Formula, Symmetry, System, observed, Theory, Result
Mg₁₅V₁₁InPb₂, Cm, -, -, GGA-PBE, average volume per atom 19 A^3/atom
Cu₂NiSb, Fm3̄m, -, -, optB88-vdW, ΔHf 0.2 eV per atom
fcc Al, -, -, "transverse speed of sound = 3080 m/s (mean value), Debye temperature = 420 K (cubic)", GGA-PBEsol, polycrystalline shear wave velocity 3.897 km s⁻¹; θD from the mean sound velocity 514.0 K
MnNiC₂O₆, R3̄, -, -, PET-OMat-S (machine-learned potential), lowest zone-center optical phonon frequency (negative if imaginary) 174.1 cm^-1
In₂Ga₃P₅, R3m, -, -, LDA, average volume per atom 22 A^3/atom
10H-SiC, P3m1, -, "SiC (4-layer polytype, P63mc): band gap = 3.27 eV (optical)", PBEsol0, calculated band-gap energy 3.6 eV
HfSn₂S₃Se₃, P3m1, -, -, HSE, "calculated direct gap Eg,dir 1.743 eV"
CdZnS₂, P3m1, +2% biaxial strain in the (0001) plane, -, PBE+D3(BJ), "calculated direct gap Eg,dir 1.423 eV"
HfSiC₂, P3m1, -, -, LDA, average volume per atom 13 A^3/atom
rock salt CsI, -, -1.5% biaxial strain in the (001) plane, "CsI (B2 (CsCl type), Pm-3m): band gap = 6.4 eV (at zero pressure)", GW (G0W0 from PBE), "calculated direct gap Eg,dir 6.000 eV"
Sn₃SeTe₂, P3̄m1, -0.75% biaxial strain in the (0001) plane, -, GGA-PBE, lowest zone-center optical phonon frequency (negative if imaginary) -50.51 cm^-1
Janus SnSSe, -, -, "SnSSe (alloy, P-3m1): band gap = 1.59 eV (nanostructure, diffuse reflectance)", GGA-PBE, calculated band-gap energy 0.7 eV